DFT (PBE) run on NiW (space group P4/mmm) finished: volume = 13.4 Å³/atom
DFT (r2SCAN) run on Ba2ZrTiO6 (space group Fm-3m), at 5 GPa finished: theoretical band gap = 2.89 eV; vs expt.: Ba2ZrTiO6 (alloy, Pm-3m) at ambient pressure: band gap 3.3 eV (diffuse reflectance)
DFT (PBE) run on Al1 Nb1 O4 (space group P-4m2, tetragonal) (remark: doubtful: it includes the strain energy of another functional's geometry) finished: energy of formation = -2.60 eV/atom
PBE0 run on Ag1 Cl4 Sb1 (space group C2/m, monoclinic) finished: theoretical band gap = 3.59 eV
DFT (PBE) run on Fe1 S1 (space group Fm-3m, cubic) (remark: not the ground state; doubtful) finished: volume = 14.9 Å³/atom; vs expt.: Fe1 S1 (P-62c): volume 15.08 Å³/atom (294 K, diffraction)
DFT (r2SCAN) run on NbW2Al6 (space group C222) finished: lattice constant a = 4.883 Å, lattice constant b = 8.456 Å, lattice constant c = 6.821 Å, density = 7.340 g/cm³, mean distance to the nearest neighbour = 2.642 Å
DFT (PBE) run on GeSi5N8 (space group Pm), +3% uniaxial strain along [010] finished: energy relative to the unstrained cell = 13.03 meV/atom, uniaxial stress, positive in tension = 12.56 GPa
PET-OMat-S (machine-learned potential) run on ordered Sn0.5Ge0.5 (space group R-3m, rhombohedral), -1.5% equibiaxial strain in (11-20) finished: energy relative to the unstrained cell = 3.875 meV/atom, mean in-plane stress, positive in tension = -1.375 GPa
DFT (PBE) run on Mg4Te3Se (space group P-43m) finished: energy of formation = -0.96 eV/atom
DFT (PBEsol) run on SnSiO4 (space group C2221) finished: hole mass (harmonic mean over directions) = 3.917 m_e
DFT (LDA) run on Cu9 Ni1 Pt2 (space group P4/mmm, tetragonal), -3% equibiaxial strain in (110) finished: lattice constant a = 3.621 Å, lattice constant c = 10.36 Å, density = 12.50 g/cm³, mean distance to the nearest neighbour = 2.450 Å, shortest distance from Ni to its first shell of neighbours = 2.423 Å, longest distance from Ni to its first shell of neighbours = 2.643 Å
MACE-MPA-0 (machine-learned potential) run on ordered SnZr0.5Ti0.5O3 (space group Pmm2, orthorhombic), uniaxial strain ∥ [010]: +3% finished: volume = 14.7 Å³/atom